Computed values

Au₂Pt (#71), on the lattice of Rh2Pt by PBEsol → electron-phonon resistivity at 300 K 1 μΩ cm
Cu₂LaZn₂ (#139), +3% biaxial strain in the (110) plane by BEEF-vdW → volume per atom 19 A^3/atom
AsS₃Sc (#161) by BLYP → directionally averaged hole effective mass (harmonic mean) 1.165 mₑ
HI₂Y (#194) by optB88-vdW → Hill-averaged shear modulus GH 17.32 GPa, VRH-averaged elastic modulus E 43.37 GPa, C11 84.85 GPa, C12 22.54 GPa, C13 9.31 GPa
HfMo₂N₂ (#71) by HISS+SOC → calculated energy band gap 0.0 eV
CaCo2O6 (P-31m), +2.25% uniaxial strain along [11-20], other dimensions held by HSE06 → net magnetization 0.4 μB per atom
TiAlC2 (P4/mmm), on the lattice of HfAlC2 by r²SCAN → lowest q = 0 optical phonon frequency ν_opt (minus sign if imaginary) 173.1 cm⁻¹
Cd₃O₄Zn (#65) by PBE0-1/3 → calculated energy band gap 2.3 eV [experiment: Cd3O4Zn (alloy, Fm-3m): optical gap = 2.8 eV]
MoSi₆Ta₂ (#21) by PBEsol → lowest q = 0 optical phonon frequency ν_opt (minus sign if imaginary) 128.0 cm⁻¹, electron-phonon coupling strength λ 0.316, electron MFP at room temperature 7.552 nm
8H-SZn, +0.8% biaxial strain in the (11-20) plane by MACE-MPA-0 (machine-learned potential) → volume per atom 20 A^3/atom [experiment: unstrained SZn (8-layer polytype, P63mc): volume = 19.71 Å³/atom (diffraction)]
Bi3AsSe6 (R3m) by r2SCAN+D3(BJ) → unit-cell parameter a 4.048 Å, unit-cell parameter c 57.87 Å, mass density 7.132 g/cm³, mean nearest-neighbour (NN) spacing 2.831 Å, smallest first-neighbour distance of arsenic 2.685 Å, longest As–neighbour distance in the first coordination sphere 2.866 Å
CLa₂RhZn (#123) by vdW-DF2 → calculated energy band gap 0.0 eV
AlGaSc (#63), on the lattice of ScAlSi by HSE06 → calculated energy band gap 0.0 eV
Cu₂HgSSeSnTe₂ (#1) by mBEEF (remark: doubtful: it includes the strain energy of another functional's geometry) → mixing enthalpy with respect to C2 Cu₂HgSnSe₂Te₂ and C2 Cu₂HgSnS₂Te₂ 0.324 meV/atom
Mg₃Si₂Sr₃Zn (#189) by r²SCAN → electron-phonon resistivity at 300 K 73 μΩ cm
wakefieldite (O₄VY), at 1.5 GPa by r²SCAN → volume per atom 13 A^3/atom [experiment: O4VY (I41/amd) at ambient pressure: volume = 13.28 Å³/atom (diffraction)]
Na₂Sb₂Th (#164) by MS1 → volume per atom 32 A^3/atom
MgSe₂Te₃Zn₄ (#119), -1.2% uniaxial strain along [001] by r²SCAN → E_strained − E_unstrained 0.478 meV/atom, axial stress under uniaxial loading (tensile positive) -0.467 GPa
Al₂GaN₃ (#139), -1.6% biaxial strain in the (001) plane by HSE06+BSE → refractive index n at 589 nm with electron-hole interaction 2.346 [experiment: Al2GaN3 (alloy, P63mc): refractive index = 2.211 (film, along c, prism coupling at 632.8 nm)]
PtIr2Cu3 (P-6m2), +2.25% biaxial strain in the (0001) plane by optB88-vdW → electronic density of states near the Fermi level (within about 0.2 eV) 1.218 states/eV per atom, ⟨σ∥⟩ (tension positive) 8.825 GPa
CdMg2SSe2 (Imm2) by PBE0-1/3 → calculated energy band gap 4.3 eV
OS₅SrTa₂ (#8), +1% uniaxial strain along [001] by r2SCAN+rVV10 → volume per atom 22 A^3/atom
Br₄InNaRb₂ (#10) by r²SCAN (remark: doubtful) → directionally averaged hole effective mass (harmonic mean) 1.415 mₑ
Ge₃SiSn₄ (#8), -0.5% uniaxial strain along [001] by r²SCAN (remark: without LO-TO splitting) → highest Γ-point phonon frequency 357 cm⁻¹